Simulation summary

Compound	Space group	Case	Theory	Remark	Result	measured
Ge4Si3	R3m, rhombohedral	-3.6% biaxial strain in the (0001) plane	GFN1-xTB (tight binding)	-	energy relative to the unstrained cell 31.88 meV/atom; mean in-plane stress, positive in tension -6.290 GPa	-
CsSnI2Br perovskite	P4/mmm, tetragonal	-	PET-MAD-S 1.6 (machine-learned potential)	-	volume 45.1 Å³/atom	-
W2Mo2S5Se3	P3m1, trigonal	+3.6% biaxial strain in the (0001) plane	r2SCAN+D3(BJ)	-	volume 19.9 Å³/atom	-
TaSbO5	I4mm, tetragonal	-	GGA-PBE	-	volume 18.9 Å³/atom	-
Sr2TiNbO6	P4/mmm	-	GGA-PBEsol	-	lattice constant a 5.593 Å; lattice constant c 3.971 Å; density 5.508 g/cm³; mean distance to the nearest neighbour 2.139 Å; shortest distance from Ti to its first shell of neighbours 1.969 Å; longest distance from Ti to its first shell of neighbours 1.985 Å	-
In3O4I	P4/mmm, tetragonal	-	GGA-PBE	-	energy of formation -1.14 eV/atom	-
CoNiB	Fmmm, orthorhombic	-2.4% biaxial strain in the (100) plane	GGA-PBEsol	-	net moment 0.17 μB/atom	-
magnetite (Fe3O4)	Fd-3m	-2% uniaxial strain along [001]	GGA-PBEsol	-	density 5.471 g/cm³; mean distance to the nearest neighbour 1.897 Å; shortest distance from O to its first shell of neighbours 1.853 Å; longest distance from O to its first shell of neighbours 2.036 Å; mean transverse strain 0.774 %	unstrained Fe3O4 (cubic, Fd-3m): density = 5180 kg/m³ (293 K)
cadmium metaarsenate	P-31m, trigonal	-	GGA-PBEsol	-	volume 11.2 Å³/atom	volume = 10.91 Å³/atom (293 K, diffraction)
CdHgO2	P4/mmm, tetragonal	+2.25% uniaxial strain along [100], other dimensions held	DFT-LDA	-	density of states within about 0.2 eV of the Fermi level 0.164 states/eV per atom; mean Fermi velocity 3.607 10⁵ m/s	-
Cs2Sn2Cl3Br3	Pmm2	-	r²SCAN	-	mean electron mass 0.25 m_e	-
scandium niobate	P-4m2, tetragonal	-	optB86b-vdW	doubtful	mean electron mass 0.60 m_e	-
copper aluminum telluride	P3m1, trigonal	-1% biaxial strain in the (0001) plane	GGA-PBEsol	-	strain normal to the (0001) plane 0.589 %	-
W7Mo	P-4m2, tetragonal	-	r²SCAN	doubtful: it includes the strain energy of another functional's geometry	energy of formation 0.11 eV/atom	-
CsKMgS2	P-4m2, tetragonal	-	PBEsol+SOC	doubtful	hole mass (harmonic mean over directions) 2.495 m_e	-
NbNiSi	F-43m, cubic	-	GGA-PBEsol	-	volume 14.8 Å³/atom	-
NaCaMnF6	C2/c, monoclinic	-	PBE+U	-	energy of formation -3.33 eV/atom	-
Fe4N	Pm-3m	-	vdW-DF-C09	-	density of states within about 0.2 eV of the Fermi level 1.304 states/eV per atom; spin polarisation near the Fermi level -34.79 %; largest spin moment on one atom 2.906 μB	ordered moment = 3 μB (for Fe, corner site, approximate)
IrPt2Te6	C2/m	-	vdW-DF-C09	-	density of states within about 0.2 eV of the Fermi level 0.236 states/eV per atom	-
CaMg9Co2	P6/mmm, hexagonal	-	PET-OMat-S (machine-learned potential)	-	volume 22.5 Å³/atom	-
BiSb6	C2/m	-	MACE-MPA-0 (machine-learned potential)	-	lowest optical phonon at the zone centre (negative if imaginary) 26.65 cm⁻¹	-
HfTa3Si4	Pmm2	-	GGA-PBE	-	energy of formation -0.29 eV/atom	-
PdZn3	P-6m2, hexagonal	-	GGA-PBEsol	-	density 8.872 g/cm³; mean distance to the nearest neighbour 2.623 Å; lattice constant a 2.795 Å; lattice constant c 8.373 Å; mean distance from the Zn site to its 12 nearest neighbours 2.725 Å	-
MoRu	R-3m, rhombohedral	-	GGA-PBEsol	-	density 11.39 g/cm³; mean distance to the nearest neighbour 2.728 Å; lattice constant a 2.728 Å; lattice constant c 13.37 Å; mean distance from the Mo site to its 12 nearest neighbours 2.729 Å	-